DFT results

Within LMBJ, CdO8S2Sr (space group No. 164) is found to have a mean electron effective mass of 0.83 electron masses. Ba2CaPbS4 (space group No. 10) was studied in LDA, where its volume equals 27 Å³ per atom. Within SCAN, KNa2Au3P2 (space group R-3m) is found to have a volume of 23 Å³ per atom. Within PBEsol, Ag2Ni2SbSn (space group No. 99) (lattice fixed to that of Ag2Au2SnSb) is found to have a density of states within about 0.2 eV of the Fermi level of 0.612 states/eV per atom. SSeTi4 (space group No. 187) (lattice fixed to that of Hf4SeS) was studied in LDA (remark: doubtful: the average over energy may be far from the value at the Fermi level itself, and can even change the other way), where its density of states within about 0.2 eV of the Fermi level equals 0.974 states/eV per atom. In2LaPdSi (space group No. 44) was studied in HSE06, where its volume equals 22 Å³ per atom. N2Zr3 (space group No. 166) was studied in PBEsol, where its lowest optical phonon at the zone centre (negative if imaginary) equals 94.09 cm⁻¹. CdS4Se2Zn5 (space group No. 156) was studied in PBEsol, where its elastic Debye temperature equals 294.2 K. Within PBEsol, F3O3Rb3W (space group No. 146) is found to have a shear modulus (Hill average) of 12.78 GPa, a Young's modulus (Hill average) of 33.90 GPa, an elastic constant C11 of 55.34 GPa, an elastic constant C12 of 30.19 GPa and an elastic constant C13 of 24.81 GPa. NbTaV (space group Imma) was studied in r2SCAN+D3(BJ)-ATM, where its formation energy equals 0.1 eV per atom. CdSb2 (space group Pna21) was studied in optB86b-vdW, where its calculated band gap equals 0.6 eV. Within r2SCAN, Ga2GeNi9 (space group No. 164) is found to have a net magnetic moment of 0.2 μB per atom. Within BEEF-vdW, Au3BiSe4 (space group No. 121) is found to have a density of states within about 0.4 eV of the Fermi level of 0.663 states/eV per atom. Within PBEsol, Cd4SeTe5Zn2 (space group No. 156) (-1.5% (0001) biaxial strain) (remark: without LO-TO splitting) is found to have a highest zone-center phonon frequency of 218 cm⁻¹. Within HLE17, Al3InN4 (space group No. 156) (uniaxial ε_[0001] = +3%, ε⊥ = 0) is found to have a calculated band gap of 1.5 eV. Within PBEsol, As3B2GaInSb (space group No. 8) is found to have a volume of 20 Å³ per atom. Within PET-MAD-S 1.6 (machine-learned potential), FrRb2Ag3P2 (space group R-3m) is found to have an elastic constant C44 of 11.55 GPa, a Poisson's ratio (Hill average) of 0.323, a longitudinal speed of sound in a polycrystal of 2.611 km/s, a transverse speed of sound in a polycrystal of 1.336 km/s and an elastic Debye temperature of 142.9 K. Ti4InC2S (space group P-6m2) was studied in r2SCAN, where its density of states within about 0.2 eV of the Fermi level equals 0.264 states/eV per atom. InP4SnTlZn (space group No. 82) was studied in PBEsol, where its volume equals 24 Å³ per atom. Al4GaInPd4 (space group No. 12) (P = 6 GPa) was studied in r2SCAN, where its longest distance from Al to its first shell of neighbours equals 3.094 Å and its change in volume equals -3.994 %. Within revM06, CMgN2 (space group No. 194) is found to have a calculated band gap of 6.9 eV. Within r2SCAN, Br4InKRb2 (space group No. 10) (uniaxial [001] strain of +2%) is found to have a calculated band gap of 3.5 eV. Within PBEsol, CrMoV2 (space group No. 65) is found to have a volume of 13 Å³ per atom. Within PBEsol, RbScO2 (space group P63/mmc) (at 3 GPa) is found to have a volume of 14 Å³ per atom. Experimentally, RbScO2 (P63/mmc) at ambient pressure has a volume of 14.63 Å³/atom (diffraction).